Calculated properties

Calculations on Mg3TaTi2Os6 in Cmmm with PET-MAD-S 1.6 (machine-learned potential) yield a modulus of rigidity (Hill average) of 80.59 GPa, a Young's modulus (Voigt–Reuss–Hill average) of 207.7 GPa, a largest normal-mode wavenumber at the simulation cell's Brillouin-zone center of 350.9 cm-1, a formation energy referenced to the P4/mmm phases of MgTaOs2 and MgTiOs2 of -4.998 meV/atom, a ν_H of 0.289 and a polycrystalline longitudinal sound velocity of 4.459 km s⁻¹. Calculations on intermetallic VCo2Ga3 in P4/mmm with PET-OMat-S (machine-learned potential) (remark: without LO-TO splitting) yield a highest optical phonon frequency at Γ of 264 cm-1. Calculations on a Hf_Co center in β-CoGa (1 of 16 replaced) with DFT-r2SCAN (remark: doubtful) yield a density of states within about 0.4 eV of the Fermi energy of 0.357 states/eV per atom, a spin polarisation in the vicinity of the Fermi level of 24.67 %, a cell spin magnetic moment of 6.132 μB and a highest spin magnetic moment among all atomic sites of 1.130 μB. Experiment gives UIr3 (Pm-3m) a volume of 16.28 Å³/atom (diffraction). Calculations on L12 UIr3 with DFT-r2SCAN yield a cell volume per atom of 16.3 A^3/atom.